First-principles data

When tetragonal Ta₅W₃(110) (P4/mmm, No. 123) (d_slab = 4.6 Å) is calculated with PBEsol, the surface energy per unit area is 2.98 J m-2.
We ran r2SCAN on orthorhombic ZnVO₃(010) (Cmcm, No. 63) (d_slab = 5.1 Å) and found that its IP is 5.65 eV.
We ran MS1 on rhombohedral PbSnSSe(112̄0) (R3m, No. 160) (d_slab = 4.2 Å) (remark: doubtful: the cells may differ in a second way, such as a distortion that only some of them made, so their differences needn't come from the stated change) and found that its IP is 4.71 eV.
When substitutional gold on the copper site in rhombohedral AgCuF₆ (R3̄, No. 148) (1 of 4 replaced) is calculated with HSE06, the calculated largest gap near EF is 0.931 eV, the calculated occupied-unoccupied gap is 0.000 eV, the total spin moment per cell is 2 Bohr magnetons and the largest single-site spin moment (m_max) is 1.129 Bohr magnetons.
When monoclinic BaSr₃Hf₂Se₈ (Pm, No. 6) is calculated with BEEF-vdW (remark: doubtful: it includes the strain energy of another functional's geometry), the enthalpy of mixing ΔH_mix from the P21/m end members Ba₂HfSe₄ and Sr₂HfSe₄ is 9.604 meV atom⁻¹.
When the (010) surface of Ca6SeTe5 (C2/m) (6.6 Å film) is calculated with r2SCAN, the IP is 4.23 eV.
We ran PBEsol on a neutral indium-site vacancy in orthorhombic Ba₂InGa₃ (Fmmm, No. 69) (24-atom supercell, referenced to the pure elements) and found that its ΔEf is 1.45 eV.
When hexagonal RhIn₂ (P6̄2m, No. 189) is calculated with PET-OMAD-S (machine-learned potential), the elastic constant C44 is 43.27 GPa, the Voigt-Reuss-Hill Poisson ratio ν_VRH is 0.379, the polycrystalline longitudinal elastic wave velocity vl is 3.846 km s⁻¹, the speed of sound (shear waves, polycrystal) is 1.699 km s⁻¹ and the Debye temperature from elastic constants is 215.3 K.
We ran PBEsol on substitutional cobalt on the nickel site (5-fold site) in orthorhombic ScNi₂Ge₃ (Fmmm, No. 69) (1 of 8 replaced) (remark: doubtful: it relaxed to a cell whose proportions differ from the given one's by over 8%) and found that its electronic DOS in a window of about ±0.4 eV centered on the Fermi energy is 0.544 states/eV per atom.
When orthorhombic Pt₉Ge₅As (Cmcm, No. 63) (dopants on mutually distant sites) is calculated with rev-vdW-DF2, the electronic DOS in a window of about ±0.4 eV centered on the Fermi energy is 0.395 states/eV per atom.
We ran r2SCAN on orthorhombic MgHgSeTe (Pmm2, No. 25) and found that its calculated largest gap near EF is 0.823 eV and its calculated occupied-unoccupied gap is 0.823 eV.
We ran BEEF-vdW on rhombohedral LaY₂Fe₉ (R3̄m, No. 166) and found that its calculated band gap Eg is 0.00 eV.
We ran r2SCAN on orthorhombic LaCoAl(100) (Pbcm, No. 57) (d_slab = 11.1 Å) and found that its surface energy per unit area is 0.69 J m-2.
When GeBi2Te4 (R-3m) is calculated with rVV10, the length of lattice vector a is 4.431 Å and the lattice parameter c is 41.93 Å. In experiments on it, a = 4.318, c = 41.217 Å (300 K, powder XRD).
We ran r2SCAN on substitutional chlorine on the sulfur site in monoclinic Cu₂GaAlS₂Se₂ (C2, No. 5) (dopant: Cl, 25%) and found that its length of lattice vector a is 7.795 Å, its lattice parameter b is 11.00 Å, its lattice parameter c is 5.627 Å, its mean dopant-site bond length (CN = 4) is 2.659 Å and its change in cell volume per atom is 4.426 %.
When rhombohedral Li₂SrAg₂P₂(101̄1) (R3̄m, No. 166) (d_slab = 3.7 Å) is calculated with rev-vdW-DF2, the calculated band gap Eg is 0.00 eV.
When La2Ni4Sb2CN (C2/m) is calculated with PBEsol, the electronic DOS in a window of about ±0.4 eV centered on the Fermi energy is 0.729 states/eV per atom, the shear modulus (VRH average) is 47.55 GPa, the E_VRH is 126.4 GPa, the maximum phonon frequency at Γ (simulation cell) is 875.9 cm^-1, the enthalpy of mixing ΔH_mix from the Cmcm end members LaNi₂SbN and LaNi₂SbC is 3.764 meV atom⁻¹ and the Voigt-Reuss-Hill Poisson ratio ν_VRH is 0.330.
When substitutional niobium on the tantalum site in cubic Ta₃Al (Pm3̄n, No. 223) (1 of 24 replaced) is calculated with HSE06, the ΔE_sub is -0.17 eV.
We ran LDA on Ca substituting for Mg (next to 10 Mg and 2 Ni) in Mg5Ni (P-62m) (1 in 30) and found that its electronic DOS in a window of about ±0.4 eV centered on the Fermi energy is 0.443 states/eV per atom.
When monoclinic Ca₄PBr₅ (C2/m, No. 12) is calculated with r2SCAN, the calculated largest gap near EF is 2.408 eV and the calculated occupied-unoccupied gap is 2.408 eV.
When hexagonal TaCrGe(101̄0) (P6̄2m, No. 189) (d_slab = 5.8 Å) is calculated with HSE06 (remark: doubtful: it includes the strain energy of another functional's geometry), the surface energy per unit area is 1.79 J m-2.
When a neutral calcium-site vacancy in tetragonal BaCaMgAu₂ (I4̄m2, No. 119) (25-atom supercell, referenced to the pure elements) is calculated with LDA (remark: doubtful: it includes the strain energy of another functional's geometry), the ΔEf is 2.18 eV.
We ran HISS on a neutral phosphorus-site vacancy (next to 2 Al and 2 In) in orthorhombic In₄AlP₃As₂ (Imm2, No. 44) (30 atoms per supercell) and found that its calculated largest gap near EF is 1.150 eV and its calculated occupied-unoccupied gap is 0.000 eV.
When substitutional aluminum on the iron site in tetragonal Hf₄FePt (P4/mcc, No. 124) (1 of 4 replaced) is calculated with HSE06, the electronic DOS in a window of about ±0.4 eV centered on the Fermi energy is 0.728 states/eV per atom.